| crystal | space group | case | functional | remark | result | measured |
|---|---|---|---|---|---|---|
| SrCaNb$_{2}$O$_{6}$(100) | I$\bar{4}$2m, tetragonal | film 5.6 angstroms in thickness | r2SCAN+rVV10 | - | density of electronic states g(E) within roughly 0.2 eV on either side of the Fermi level 0.562 states/eV per atom | - |
| PdAu2Sn4 | C2/m | (110) surface, 7.8 Å film | r2SCAN meta-GGA | - | work function 4.38 eV | - |
| HfNi$_{7}$Mn$_{8}$ | Cmmm, orthorhombic | dopant pair: middle | r2SCAN+rVV10 | - | M$_{tot}$ per cell 69.42 μB; maximum atom-resolved spin moment 3.826 μB | - |
| CdZn$_{2}$STe$_{2}$(11$\bar{2}$0) | P3m1, trigonal | film 8.5 angstroms in thickness | DFT (PBEsol) | - | surface energy σ 0.34 J m-2 | - |
| RbO2 | C2/c | (010) surface, 6.8 Å film | HSE06 hybrid DFT | doubtful: it includes the strain energy of another functional's geometry | surface energy σ 0.12 J m-2 | - |
| Ga$_{4}$Se$_{3}$S | Pmc2$_{1}$, orthorhombic | sheet, number of layers: 1 | r2SCAN+D3(BJ) | doubtful | electron affinity 3.64 eV | - |
| HfZr$_{2}$AlC | Cmc2$_{1}$, orthorhombic | - | r2SCAN meta-GGA | - | average distance between Hf and its 2 nearest neighbours 2.264 Å | - |
| FeCo4 | - | (0001) film, about 8 Å thick ({111} on the underlying cubic axes), with Ni for the outermost Co | vdW-DF2 | - | work function 4.90 eV | - |
| Ta$_{5}$Ga$_{3}$(100) | I4/mcm, tetragonal | film 10.2 angstroms in thickness | r2SCAN+SOC | doubtful: it includes the strain energy of another functional's geometry | surface energy σ 2.79 J m-2 | - |
| BaSrGe$_{2}$(010) | Pmc2$_{1}$, orthorhombic | film 6.3 angstroms in thickness | r2SCAN+D3(BJ)-ATM | - | surface energy σ 0.70 J m-2 | - |
| TaNbSn | I4mm | (100) surface, 12.3 Å film | HSE06 hybrid DFT | - | density of electronic states g(E) within roughly 0.2 eV on either side of the Fermi level 0.402 states/eV per atom | - |
| Zr$_{6}$IrSb$_{2}$ | P$\bar{6}$2m, hexagonal | arsenic dopant on an antimony site (AsSb), 25% As doping | BEEF-vdW | - | density of electronic states g(E) within roughly 0.4 eV on either side of the Fermi level 0.825 states/eV per atom | - |
| Ca$_{3}$Cu$_{6}$As$_{3}$Sb$_{2}$P | P31m, trigonal | - | SCAN | - | density of electronic states g(E) within roughly 0.4 eV on either side of the Fermi level 0.548 states/eV per atom | - |
| Y$_{3}$Au$_{2}$Ga | P4/mmm, tetragonal | scandium dopant on an yttrium site (ScY) (next to 4 Au and 4 Ga), 1-in-12 replacement | DFT-LDA | - | density of electronic states g(E) within roughly 0.4 eV on either side of the Fermi level 0.693 states/eV per atom | - |
| Nb$_{2}$O$_{2}$F$_{3}$ | C2/c, monoclinic | nitrogen dopant on an oxygen site (NO), 1-in-8 replacement | HSE06 hybrid DFT | doubtful: a missing or small moment may come from starting with too little spin, or none | density of electronic states g(E) within roughly 0.4 eV on either side of the Fermi level 0.183 states/eV per atom | - |
| YRhBC | P4/nmm | Si substituting for C, 1 in 8 | r2SCAN+D3(BJ)-ATM | - | density of electronic states g(E) within roughly 0.4 eV on either side of the Fermi level 0.303 states/eV per atom | - |
| WC-type niobium nitride | P$\bar{6}$m2, hexagonal | platinum dopant on a niobium site (PtNb), 1-in-18 replacement | SOGGA | - | density of electronic states g(E) within roughly 0.4 eV on either side of the Fermi level 0.158 states/eV per atom | - |
| CoPtCu | P4mm, tetragonal | - | HSE06 hybrid DFT | doubtful: it includes the strain energy of another functional's geometry | E$_{f}$ -0.15 eV atom⁻¹ | - |
| IrCo$_{4}$Al$_{5}$ | Cmmm, orthorhombic | - | r2SCAN meta-GGA | - | E$_{f}$ -0.63 eV atom⁻¹ | - |
| Ti$_{5}$GeSb$_{2}$(101) | I4/mcm, tetragonal | film 9.2 angstroms in thickness | DFT-LDA | doubtful: it includes the strain energy of another functional's geometry | surface energy σ 1.78 J m-2 | - |
| KTO (KTaO$_{3}$) | R$\bar{3}$, rhombohedral | - | TM | doubtful: it includes the strain energy of another functional's geometry | E$_{f}$ -2.68 eV atom⁻¹ | KTaO3 (perovskite, Pm-3m): formation enthalpy -1408 kJ/mol (powder, calorimetry) |
| Nb5Si3 | I4/mcm | Au substituting for Nb (11-fold site), 5% Au | TASK | - | density of electronic states g(E) within roughly 0.4 eV on either side of the Fermi level 0.365 states/eV per atom | - |
| ScInS2 | P63/mmc | (11-20) surface, 5.5 Å film | AM05 | - | electron affinity 3.03 eV | - |
| Sr$_{2}$ScBiO$_{6}$ | R$\bar{3}$, rhombohedral | - | DFT (PBEsol) | - | ε(0) 50.4 | - |